Simulation summary

At the PET-OMAD-S (machine-learned potential) level, Ca3SnS [Pm-3m] shows a volume of 28.9 Å³ per atom.
According to PET-OMat-S+D3(BJ) (machine-learned potential), ordered Mo0.5W0.5S2 [No. 187] (-0.5% isotropic strain within the (0001) plane) has a lowest optical phonon at the zone centre (negative if imaginary) of 25.52 cm⁻¹.
At the PET-OMat-S (machine-learned potential) level, cubic perovskite SrNbO3 shows a volume of 13.7 Å³ per atom. Experimentally, SrNbO3 (Pnma) has a volume of 13.07 Å³/atom (diffraction).
According to PBEsol, Hf2Zr2C3P [No. 166] has a formation energy of -1.07 eV per atom.
At the optB86b-vdW level, cubic LaAlO3 [No. 221] (+2% isotropic strain within the (001) plane) shows a volume of 11.2 Å³ per atom. When unstrained LaAlO3 (Pm-3m) is measured, the volume is 11.11 Å³/atom (diffraction).
At the HSE06@PBE level, LaBiAl2O6 [No. 121] shows a computed smallest direct gap of 4.175 eV.
According to optB88-vdW, Pb6HgZnS8 [P2/m] has a hole mass (harmonic mean over directions) of 0.467 m_e.
At the SevenNet-0 (machine-learned potential) level, YIn7N8 [No. 65] shows a formation energy of 0.00 eV per atom.
At the PBEsol level, Al4PN3 [No. 8] shows a formation energy of -1.01 eV per atom.
At the revPBE level, TaRuCN [No. 25] (under 4 GPa pressure) shows a density of states within about 0.2 eV of the Fermi level of 0.366 states/eV per atom and a mean Fermi velocity of 2.642 10⁵ m/s.
According to PBE, high quartz (SiO2) (-2.4% isotropic strain within the (0001) plane) (remark: doubtful: the differences between the cells may be largely numerical noise or rounding) has a hole mass (harmonic mean over directions) of 2.224 m_e.
At the PBEsol level, CsMnCl3 [No. 166] (ε_[1-100] = -3%, uniaxial) (remark: not the ground state) shows a mean electron effective mass of 1.40 electron masses.
According to PBEsol, δ′-NbN [No. 194] (+0.8% isotropic strain within the (0001) plane) (remark: without LO-TO splitting) has a highest zone-center phonon frequency of 654 cm⁻¹.
At the PET-OMAD-S (machine-learned potential) level, Sr2OCl2 [No. 65] (under 1.5 GPa pressure) shows a volume of 22.4 Å³ per atom.
At the PBEsol level, InAl6P5As2 [Imm2] shows a volume of 21.8 Å³ per atom.
At the PBE+D3(BJ) level, BiTaS2Se2 [P3m1] (at 1.5 GPa) shows a volume of 21.6 Å³ per atom.
At the WC level, K2HF [No. 123] ((110) plane strained biaxially by +3%, remaining dimensions unchanged) shows a mean electron effective mass of 0.73 electron masses.
According to PBEsol, Cd4Zn2S3Se3 [No. 156] has a mean electron effective mass of 0.09 electron masses.
At the PBE level, ordered Ta0.75Nb0.25C [No. 65] (ε_[001] = -1.5%, uniaxial) shows a volume of 11.1 Å³ per atom.
At the PBE level, Ba2ZrPbO6 [P4/mmm] (on the lattice of Ba2ZrTiO6) shows a computed smallest direct gap of 1.492 eV.
According to PBE+D3(BJ), TaMoS2Se2 [No. 187] has a density of states within about 0.2 eV of the Fermi level of 0.450 states/eV per atom.
According to PBEsol, Sr2ZrSnO6 [I4/m] has a computed band gap of 4.11 eV.
According to PBEsol, ordered Zr0.25Ti0.75Si [No. 26] (Pmc21-ordered, unlike-pair fraction 40%) has a volume of 15.3 Å³ per atom.
According to rVV10, WTi3Se5TeS2 [No. 156] (under +4.5% shear between [1-100] and [0001]) (remark: doubtful: the cell may not be fully relaxed) has an energy relative to the unstrained cell of 0.654 meV/atom and a shear stress of 0.145 GPa.